Computed values

Crystal  Space group  System  Theory  Volume [Å³/atom]  experimental value
YTaO<sub>4</sub>  I-4m2, tetragonal  +2.4% biaxial strain in the (001) plane  r²SCAN  15.0  unstrained YTaO4 (P2/c): volume 12.22 Å³/atom (diffraction)
CuAlMo2Se8  P2  -  PBEsol  19.7  -
FeAsI  Pmn2<sub>1</sub>, orthorhombic  -  PBE  20.4  -
Mg<sub>2</sub>SnSiN<sub>4</sub>  I-4, tetragonal  -  PBEsol  12.2  -
SnGeSeS<sub>3</sub>  P1, triclinic  -  PBEsol  26.3  -
RbCuO  I4/mmm, tetragonal  -  SevenNet-0+D3(BJ) (machine-learned potential)  21.4  volume 22.04 Å³/atom (diffraction)
CsCl-type SiCo  Pm-3m, cubic  -  LDA  10.1  -
KLaHf<sub>2</sub>O<sub>6</sub>  P4/mmm, tetragonal  -  PBEsol  13.6  -
L10 NiZn  P4/mmm, tetragonal  -0.5% uniaxial strain along [110]  WC  11.5  unstrained NiZn (P4/mmm): volume 12.19 Å³/atom (diffraction)
TaSnSi  P3212  -  PBEsol  17.3  -
SSeTeZn<sub>3</sub>  Imm2  -  MACE-MPA-0 (machine-learned potential)  24.4  -
Ba<sub>2</sub>SrTi<sub>3</sub>O<sub>9</sub>  P4/mmm, tetragonal  +1% uniaxial strain along [001]  MACE-MPA-0 (machine-learned potential)  12.9  -
Rb<sub>3</sub>Fe<sub>2</sub>CoF<sub>9</sub>  P4/mmm, tetragonal  -  PBE+U  15.1  -
Cu3NbSe2S2  Cmm2  +0.5% biaxial strain in the (001) plane  r²SCAN  21.8  -
CoSbS<sub>2</sub>Te<sub>2</sub>  P-6m2, hexagonal  -  PET-OMat-S (machine-learned potential)  25.0  -
Al<sub>2</sub>O<sub>3</sub>  R3m, rhombohedral  +1.6% uniaxial strain along [0001]  PBE  9.4  unstrained Al2O3 (R-3c): volume 8.49 Å³/atom (diffraction)
Al<sub>4</sub>SbAs<sub>3</sub>  P3m1, trigonal  -  LDA  23.8  -
CeYCo<sub>6</sub>B<sub>4</sub>  P6/mmm, hexagonal  -  PBEsol  10.6  -
GeSb<sub>2</sub>Se<sub>4</sub>  I-4m2, tetragonal  at 1.5 GPa  PET-OMAD-S (machine-learned potential)  24.6  -
MnCoAlSi  F-43m  -  PBE  11.2  -
A-type Pr2O3  P-3m1  -3% uniaxial strain along [1-100]  PBE  15.3  unstrained Pr2O3 (P321): volume 15.40 Å³/atom (diffraction)
Tl<sub>2</sub>SnPbI<sub>6</sub>  P4/mmm, tetragonal  -  PET-MAD-S 1.6 (machine-learned potential)  47.7  -
MoW<sub>4</sub>  C2/m, monoclinic  -  EAM (force field)  15.9  -
monoclinic AlNbO<sub>4</sub>  -  -  SevenNet-l3i5 (machine-learned potential)  12.2  -